AsTaO$_4$ (space group Cmc2$_1$) was studied in PBEsol (remark: doubtful), where its hole eff. mass (directional harmonic avg.) equals 1.775 mₑ. Rh$_2$Pt$_2$Cu$_3$ (space group C2/m) was studied in PBEsol, where its cell volume per atom equals 13.2 Å³/atom. Within MACE-MPA-0 (machine-learned potential), KAlSnPbO$_6$ (space group R3) is found to have a B$_0$ of 113 GPa. NiPd$_3$InSn (space group P3m1) was studied in HSEsol, where its mean density of states in a window of roughly ±0.2 eV centred on E$_F$ equals 0.335 states/eV per atom. Within PET-MAD-S 1.6 (machine-learned potential), HfPd$_6$Al (space group Amm2) is found to have an E$_f$ of -0.77 eV atom⁻¹. Within r²SCAN, Sn5SiN8 (space group R-3m) is found to have a calculated E$_g$ of 0.87 eV. Within rev-vdW-DF2, Ta$_2$Ir$_5$RuSi$_4$ (space group I4/mmm) (remark: doubtful: it includes the strain energy of another functional's geometry) is found to have an E$_f$ of -0.56 eV atom⁻¹. IBr$_3$ (space group P$\bar{1}$) (fixed ICl$_3$ cell) was studied in r2SCANh, where its calculated E$_g$ equals 1.78 eV. ZnSe (zinc selenide) (space group P6$_3$mc) (uniaxial strain ε = -1.6% along [11$\bar{2}$0]) was studied in PET-MAD-S 1.6+D3(BJ) (machine-learned potential), where its energy relative to the unstrained structure equals 1.569 meV per atom and its uniaxial stress (+ tensile, − compressive) equals -1.389 GPa. Experimentally, C10H14O4Pt (P-1) has a volume of 9.54 Å³/atom (200 K, diffraction). C$_{10}$H$_{14}$O$_4$Pt (space group P$\bar{1}$) was studied in HSE06+D3, where its cell volume per atom equals 9.3 Å³/atom. Within PBEsol, CrBi$_4$Te$_7$ (space group C2/m) ((010) biaxial strain, ε = +1.6%) is found to have a net magnetic moment μ of 0.33 μB/atom. In the lab, LiEuGe2 (Pnma) shows a volume of 22.07 Å³/atom (200 K, diffraction). Within PBE+U, LiEuGe$_2$ (space group Pnma) is found to have a cell volume per atom of 22.6 Å³/atom. PbSiO$_4$ (space group F$\bar{4}$3m) (fixed SnSiO$_4$ cell) was studied in SevenNet-l3i5 (machine-learned potential), where its wavenumber of the lowest-lying optical phonon at the Brillouin zone centre (negative if imaginary) equals -230.4 cm^-1. MnAu5 (space group Pmmn) (spins alternating (010) planes) was studied in r2SCAN-L, where its mean density of states in a window of roughly ±0.4 eV centred on E$_F$ equals 0.344 states/eV per atom and its largest local spin magnetic moment μ$_{spin}$ equals 4.180 Bohr magnetons. NaLuO$_2$ (space group I4$_1$/amd) was studied in HSE06, where its calculated E$_g$^dir equals 5.741 eV. Hf$_3$Nb$_3$Ge$_2$Si (space group P$\bar{6}$2m) was studied in r²SCAN (remark: doubtful: two programs disagree under PBEsol), where its extinction coefficient at 589 nm equals 3.802. Within r²SCAN, LiNb$_{13}$O$_{33}$ (space group C2/m) (applied [100]–[010] shear of +2.25%) (remark: doubtful: the cells may differ in a second way, such as a distortion that only some of them made, so their differences needn't come from the stated change) is found to have a hole eff. mass (directional harmonic avg.) of 7.726 mₑ and an energy relative to the unstrained structure of 0.353 meV per atom. Within r2SCAN+D3(BJ), Ga2In2Se3Te3 (space group P2/m) is found to have a cell volume per atom of 26.9 Å³/atom. Ruddlesden–Popper Sr$_4$Cr$_3$O$_{10}$ ((001) biaxial strain, ε = -1.6%) was studied in r²SCAN (remark: not the ground state), where its mean density of states in a window of roughly ±0.4 eV centred on E$_F$ equals 0.435 states/eV per atom, its spin polarization near the Fermi level equals 99.82 %, its largest local spin magnetic moment μ$_{spin}$ equals 2.023 Bohr magnetons, its energy relative to the unstrained structure equals -0.514 meV per atom and its average of the two in-plane principal stresses (tension taken as positive) equals -1.524 GPa. Fe$_2$ZnGa (space group I4/mmm) was studied in PBEsol+DMFT, where its maximum long-time d-shell magnetic moment in the paramagnetic phase equals 1.864 Bohr magnetons and its max. instantaneous d moment equals 2.352 Bohr magnetons. Within PBEsol, Sc$_4$CGa$_2$ (space group I4/mmm) is found to have a wavenumber of the lowest-lying optical phonon at the Brillouin zone centre (negative if imaginary) of 124.0 cm^-1. As measured, NdCuAl (P-62m) has a saturation moment per atom of 0.6 μB (Fe2P type, printed per rare-earth atom). NdCuAl (space group P$\bar{6}$2m) was studied in v2-sregTM, where its net magnetic moment μ equals 1.10 μB/atom. Within EV93, K$_2$AgAuO$_2$ (space group C2/m) is found to have a calculated E$_g$ of 1.83 eV. Within SCAN+rVV10, LiCd2AlSe4 (space group I-4) (remark: doubtful: it includes the strain energy of another functional's geometry) is found to have an E$_f$ of -0.96 eV atom⁻¹. HfTiAu2 (space group C2/m) was studied in HISS, where its mean density of states in a window of roughly ±0.2 eV centred on E$_F$ equals 0.301 states/eV per atom, its spin polarization near the Fermi level equals -9.06 % and its largest local spin magnetic moment μ$_{spin}$ equals 1.385 Bohr magnetons. Cd2Ge2Sb3P (space group C2) was studied in TM (remark: doubtful: the gap is so narrow that the bands may be crossed or inverted), where its calculated E$_g$^dir equals 0.065 eV. Within LDA, In$_6$S$_2$Se$_2$Te$_5$ (space group C2/m) is found to have a mean density of states in a window of roughly ±0.4 eV centred on E$_F$ of 0.271 states/eV per atom. NaPbRhH6 (space group F-43m) was studied in AM05, where its hole eff. mass (directional harmonic avg.) equals 0.997 mₑ. Within vdW-DF3-opt1, Cu$_4$Cd$_3$GeBi$_4$ (space group P$\bar{4}$3m) is found to have an E$_f$ of 0.11 eV atom⁻¹. Within LDA, Sr3Bi2O4Te2 (space group R-3m) is found to have a calculated E$_g$ of 0.72 eV. Within r²SCAN, Ge$_7$C (space group P$\bar{4}$3m) ((111) biaxial strain, ε = -1.6%) is found to have a calculated E$_g$ of 0.00 eV. Within r²SCAN, EuCuSF (space group P4/nmm) (uniaxial strain ε = +1% along [001]) is found to have a net magnetic moment μ of 1.75 μB/atom.